With DFT (PBEsol), we obtain for Au2CaSnSe2Te2 [C2, no. 5] a bulk modulus of 20 GPa.

Calculations on Sn2TiO4 [P-3m1] with GW (G0W0 from HSE06) yield a theoretical smallest direct gap of 3.322 eV. As measured, Sn2TiO4 (P42/mbc) has a band gap of 1.5 eV (powder, surface photovoltage spectroscopy).

Calculations on La3PS2 [Immm, no. 71] with MS1 yield a density of states within about 0.2 eV of the Fermi level of 0.413 states/eV per atom.

Calculations on YBiV2O8 [I-4m2, no. 119] with vdW-DF3-opt2 yield a theoretical band gap of 2.72 eV. In the lab, Bi0.5Y0.5VO4 (alloy, I41/amd) shows a band gap of 2.7 eV (diffuse reflectance onset).

With DFT (r2SCAN), we obtain for LiLa2AuO2Te2 [P-4m2, no. 115] (+0.75% equibiaxial strain in (001)) (remark: without LO-TO splitting) a highest zone-center phonon frequency of 403 cm-1.

Calculations on ordered Mg0.25Cd0.75 [I4/mmm, no. 139] (keeping the MgAg3 lattice) with DFT (PBEsol) yield a phonon-limited resistivity at 300 K of 3.3 μΩ cm.

Calculations on WPt [Pmma, no. 51] with LAK yield a volume of 15.5 Å³/atom.

With v2-sregTM, we obtain for Cu2PbS2Se [Imm2, no. 44] a density of states within about 0.2 eV of the Fermi level of 0.657 states/eV per atom.

Calculations on V3Ru2Ir [C2/m, no. 12] with DFT (r2SCAN) yield a density of 11.18 g/cm³, a mean distance to the nearest neighbour of 2.557 Å, a lattice constant a of 7.862 Å, a lattice constant b of 4.011 Å, a lattice constant c of 5.210 Å and a β of the conventional cell of 98.34 °.

Calculations on NiZrF6 [R-3, no. 148] with DFT (PBEsol) (remark: doubtful) yield a mean electron effective mass of 1.73 m_e.

Calculations on PtSi (platinum monosilicide) [P4/nmm, no. 129] with PET-OMAD-S (machine-learned potential) yield a shear modulus (Hill average) of 70.12 GPa, a Young's modulus (Hill average) of 187.8 GPa, an elastic constant C11 of 226.3 GPa, an elastic constant C12 of 179.3 GPa, an elastic constant C13 of 143.7 GPa and an elastic constant C33 of 397.4 GPa.

Calculations on HfZrB4 [P6/mmm] with DFT (PBEsol) yield an elastic constant C33 of 468.6 GPa, an elastic constant C44 of 271.6 GPa, a Poisson's ratio (Hill average) of 0.133, a longitudinal speed of sound in a polycrystal of 8.237 km/s, a transverse speed of sound in a polycrystal of 5.361 km/s and an elastic Debye temperature of 814.8 K.

With TM, we obtain for 4H-Ag [P63/mmc] (+2.4% uniaxial strain along [11-20], other dimensions held) a density of states within about 0.2 eV of the Fermi level of 0.280 states/eV per atom, a mean Fermi velocity of 13.30 10⁵ m/s, an energy relative to the unstrained cell of 4.808 meV/atom and a uniaxial stress, positive in tension of 3.820 GPa.

With PBE0, we obtain for BeCd4Se2Te3 [Cm] a volume of 29.7 Å³/atom.

Calculations on BeMg3Te4 [Cm] (-1.5% uniaxial strain along [010]) with DFT (r2SCAN) yield a lowest optical phonon at the zone centre (negative if imaginary) of 42.10 cm⁻¹, a mean electronic relative permittivity of 5.452 and a long-wavelength refractive index (mean over directions) of 2.335.

With DFT (PBEsol), we obtain for AgZr2Au3 [P4/mmm, no. 123] (remark: without LO-TO splitting) a highest zone-center phonon frequency of 176 cm-1.

With PET-OMat-S (machine-learned potential), we obtain for Sn3PbSi2 [Imm2] (+2.4% biaxial strain in the (100) plane) an energy relative to the unstrained cell of 8.290 meV/atom and a mean in-plane stress, positive in tension of 1.674 GPa.

With DFT (PBEsol), we obtain for K2TaBiO6 [Fm-3m, no. 225] a mean electron effective mass of 0.27 m_e.

Calculations on Hf2MoPt [P4/mmm] with rev-vdW-DF2 yield a volume of 17.9 Å³/atom.

Calculations on Ti2Hf2CN3 [Imm2] with DFT (PBEsol) (remark: without LO-TO splitting) yield a highest zone-center phonon frequency of 678 cm-1.

With revTPSS, we obtain for Co3Ni [Pm-3m] (at 4.5 GPa) a net magnetic moment of 1.41 μB/atom.

With r2SCAN+rVV10, we obtain for MgSnO3 (magnesium metastannate) [P2_1/m, no. 11] a theoretical band gap of 2.09 eV. When MgSnO3 (phase not stated) is measured, the optical gap is 3.38 eV (film, direct allowed, spray-deposited from 1:1 Mg:Sn solution, annealed at 500 C, Tauc plot).

Calculations on Li4GaBr5 [I4/m, no. 87] with DFT (PBEsol) yield a volume of 22.1 Å³/atom.

With r2SCAN+rVV10, we obtain for Ti3S5Se [Cm, no. 8] a mean distance from the Ti site to its 6 nearest neighbours of 2.441 Å.